At the HSE06 level, magnesium cadmium germanide (MgCdGe) (F-43m) (under uniaxial strain of +2.25% in the [111] direction, other dimensions fixed) shows an energy relative to the unstrained cell of 3.736 meV/atom and a uniaxial stress, positive in tension of 2.302 GPa. According to r²SCAN, the Mn-Fe-Ni-Ga compound MnFeNi4Ga2 (P4/mmm) (+1% axial strain in the [001] direction) has a volume of 11.8 Å³/atom. At the r²SCAN level, Nb2VN3 (Cm) (+1.2% uniaxial strain along [100]) shows a lattice constant a of 12.14 Å, a lattice constant b of 2.908 Å, a lattice constant c of 7.404 Å, a density of 7.668 g/cm³, a mean distance to the nearest neighbour of 2.132 Å and a shortest distance from N to its first shell of neighbours of 2.080 Å. According to r²SCAN, the Pt-Rh-Cu-Al compound Pt3Rh2CuAl6 (Cmmm) has a volume of 13.8 Å³/atom. According to r²SCAN, magnesium lanthanum tantalum oxide (Mg2LaTaO6) (R-3) (external pressure of 2.5 GPa) has a median energy of the optical transitions of 8.957 eV. According to PBEsol, the Zr-Rh-Pd-Cu compound ZrRhPdCu (Pmmm) has a lowest optical phonon at the zone centre (negative if imaginary) of 145.9 cm⁻¹. According to PET-OMat-S (machine-learned potential), the Ta-Ir compound TaIr3 (Pmmn) has a bulk modulus of 322 GPa. At the GFN1-xTB (tight binding) level, Ga7P5Sb2 (R3m) shows a lowest optical phonon at the zone centre (negative if imaginary) of 23.18 cm⁻¹. According to LDA, Pb2As2S3Po2 (P-3m1) has a lowest optical phonon at the zone centre (negative if imaginary) of 26.02 cm⁻¹. According to PBEsol+SOC, ZrSn2Se6 (P-31m) has a density of states within about 0.2 eV of the Fermi level of 0.206 states/eV per atom. According to r2SCAN+rVV10, Sn2CrTe6 (C2/m) has a mean distance from the Sn site to its 6 nearest neighbours of 2.976 Å. At the LDA level, HfTiCoIn (P4mm) shows a density of states within about 0.2 eV of the Fermi level of 1.232 states/eV per atom, a mean Fermi velocity of 1.918 10⁵ m/s and a largest spin moment on one atom of 0.000 μB. According to PBEsol, lanthanum cobalt germanide (LaCoGe3) (I4mm) has a lattice constant a of 4.303 Å, a lattice constant c of 9.777 Å, a density of 7.626 g/cm³ and a mean distance to the nearest neighbour of 2.468 Å. Experiment gives LaCoGe3 (I4mm) a = 4.351, c = 9.872 Å (tetragonal BaNiSn3 type, 300 K, powder X-ray diffraction). According to HSE06, V2TiSi2C5 (P3m1) (remark: doubtful: the average over energy may be far from the value at the Fermi level itself, and can even change the other way) has a density of states within about 0.2 eV of the Fermi level of 0.231 states/eV per atom. At the LDA level, In2Te (Fmm2) shows a density of states within about 0.2 eV of the Fermi level of 0.361 states/eV per atom and a mean Fermi velocity of 7.719 10⁵ m/s. At the LDA level, the Ir-Ni-Pt-Al compound IrNi3Pt6Al2 (P3m1) shows a density of states within about 0.4 eV of the Fermi level of 1.198 states/eV per atom.